First-principles data

compound; space group; system; observed; theory; remark; volume [Å³ per atom]
A15 Zr3Au; No. 223; biaxial ε∥ = +1%, (110) plane; unstrained Zr3Au (Pm-3n): volume 20.64 Å³/atom (diffraction); EAM (force field); -; 23.1
PtNiGe2 (platinum nickel germanide); No. 26; biaxial ε∥ = +2.4%, (001) plane; -; MACE-MPA-0 (machine-learned potential); -; 15.7
Ga2AlAs3; P3m1; -; -; PBE; -; 23.7
ScTaInC; P-6m2; -; -; SevenNet-l3i5 (machine-learned potential); -; 16.8
Sr3AsBi; No. 221; -; -; PBE; -; 40.7
Na3SbS3; No. 161; -; -; PBEsol; -; 22.4
anatase TiO2; -; at a pressure of 9 GPa; TiO2 (I41/amd) at ambient pressure: volume 12.01 Å³/atom (diffraction); PBEsol; -; 10.8
BaCaTi2O6; Pm; -; -; rigid-ion Morse (force field); doubtful; 12.1
Lu2Ge2O5; No. 164; at a pressure of 1.5 GPa; -; r2SCAN; -; 13.9
Pd3Sn intermetallic; No. 59; -; Pd3Sn (Pm-3m): volume 15.71 Å³/atom (diffraction); PBEsol; -; 15.7
ordered Si0.5Ge0.5; No. 156; at a pressure of 1 GPa; -; GFN1-xTB (tight binding); -; 22.8
TlInS2-III; P63/mmc; -; volume 23.63 Å³/atom (diffraction); PBEsol; -; 23.3
RuIr; P4/mmm; -; -; PBE; -; 14.1
CSiO4; F222; -; -; PBE; -; 10.7
β-Si3N4; P63/m; -; volume 10.39 Å³/atom (200 K, diffraction); PET-MAD-S 1.6 (machine-learned potential); -; 10.4
GeBiSbTe4; No. 119; -; -; MACE-MPA-0 (machine-learned potential); -; 33.2